When the (110) surface of AlSb (F-43m) is measured, the ionisation energy is 5.22 eV ((110) face). With hybrid DFT (HSE06), we obtain for the (110) facet of aluminum antimonide (AlSb) (outermost layer AlSb, subsurface AlSb, from the bulk band edges) an ionization energy of 5.21 eV.

With hybrid DFT (HSE06), we obtain for a La2NiRuO6(001) slab in P2_1/c, No. 14 (outermost layer La2O2, subsurface 2 O, from the bulk band edges) an ionization energy of 3.26 eV.

Calculations on an AlSiCN(11-20) slab in P3m1, No. 156 (outermost layer AlSiCN, subsurface AlSiCN, from the bulk band edges) with hybrid DFT (HSE06) yield an ionization energy of 6.17 eV.

Calculations on a vacancy-ordered double perovskite rubidium hexachloropalladate(331) slab in Fm-3m, No. 225 (outermost layer 2 Cl, subsurface RbCl, from the bulk band edges) with r2SCAN+rVV10 yield an ionization energy of 7.42 eV.

Calculations on a NaIO2F2(010) slab in Cmcm, No. 63 (outermost layer 2 O, subsurface IF2, from the bulk band edges) with DFT (r2SCAN) yield an ionization energy of 8.28 eV.

Calculations on the (001) surface of SrY2O4 in Pnma (ending in O over O and Sr, from the bulk band edges) with hybrid DFT (HSE06) yield an ionization energy of 6.31 eV.

With hybrid DFT (HSE06), we obtain for a SrSi2O5(112) slab in Cmce, No. 64 (outermost layer a half-occupied layer of O, subsurface SiO2, from the bulk band edges) an ionization energy of 7.43 eV.

With hybrid DFT (HSE06), we obtain for a SrSnF4(001) slab in P4/nmm, No. 129 (outermost layer Sn, subsurface 2 F, from the bulk band edges) an ionization energy of 6.22 eV.

Calculations on a C26H20N4O18Tb2(001) slab in P-1, No. 2 (outermost layer O (out of HO), subsurface HN (out of H2N), H (out of H2N), C, C, H (out of HO) and C, from the bulk band edges) with hybrid DFT (HSE06) (remark: 4f levels left out) yield an ionization energy of 7.65 eV.

With DFT (r2SCAN), we obtain for a cryolite-type sodium aluminum hexahydride(10-1) slab (outermost layer H, subsurface H, from the bulk band edges) an ionization energy of 5.03 eV.

Calculations on the (001) surface of BaCa2Ge3O9 in P-1 (ending in O over 2 O, from the bulk band edges) with DFT (r2SCAN) yield an ionization energy of 6.00 eV.

With DFT (r2SCAN), we obtain for a CdBeS2(110) slab in Pmc2_1, No. 26 (outermost layer CdBeS, subsurface S, from the bulk band edges) an ionization energy of 5.97 eV.

With DFT (r2SCAN), we obtain for a Nd3RuO7(100) slab in Amm2, No. 38 (outermost layer 2 O, subsurface NdRu, from the bulk band edges) (remark: 4f levels left out) an ionization energy of 5.50 eV.

With hybrid DFT (HSE06), we obtain for a Bi2OSe2(100) slab in P4/nmm, No. 129 (outermost layer Bi2OSe2, subsurface Bi2OSe2, from the bulk band edges) an ionization energy of 5.18 eV.

Calculations on a BaPr2MnS5(001) slab in I4/mcm, No. 140 (outermost layer a half-occupied layer of S, subsurface BaMn, from the bulk band edges) with hybrid DFT (HSE06) (remark: 4f levels left out) yield an ionization energy of 6.65 eV.

With hybrid DFT (HSE06), we obtain for a Cs2HgO2(110) slab in I4/mmm, No. 139 (outermost layer Cs2HgO2, subsurface Cs2HgO2, from the bulk band edges) an ionization energy of 4.58 eV.

With DFT (r2SCAN), we obtain for the (011) surface of ScAsO4 in Cmcm (ending in 4 O over As, from the bulk band edges) an ionization energy of 8.32 eV.

With hybrid DFT (HSE06), we obtain for a CuRhSnS4(011) slab in Imma, No. 74 (outermost layer Sn, subsurface Cu, from the bulk band edges) an ionization energy of 4.90 eV.

Calculations on the (110) surface of BaCa4Cu2N4 in P4/ncc (ending in half a plane of Ba over CuN2, from the bulk band edges) with hybrid DFT (HSE06) yield an ionization energy of 2.45 eV.

With hybrid DFT (HSE06), we obtain for the (100) facet of potassium persulfate (K2S2O8) in P-1, No. 2 (outermost layer K, subsurface O, from the bulk band edges) an ionization energy of 7.94 eV.

Calculations on a Co(C4H6N8)(N3)2(010) slab in P-1, No. 2 (outermost layer 3 N (out of CH2N4), subsurface Co, 2 N, CH2N4 and N, from the bulk band edges) with r2SCAN+rVV10 yield an ionization energy of 5.65 eV.

Calculations on a SrCa(O2)2(001) slab in C2/m, No. 12 (outermost layer O, subsurface Ca, from the bulk band edges) with DFT (r2SCAN) yield an ionization energy of 4.24 eV.

Calculations on a Cd2Ge2AsP3(001) slab in C2, No. 5 (outermost layer a half-occupied layer of As, subsurface Cd, from the bulk band edges) with DFT (r2SCAN) yield an ionization energy of 4.70 eV.

With hybrid DFT (HSE06), we obtain for a ScRhZn4(100) slab in F-43m, No. 216 (outermost layer Rh, subsurface 2 Zn, from the bulk band edges) an ionization energy of 4.19 eV.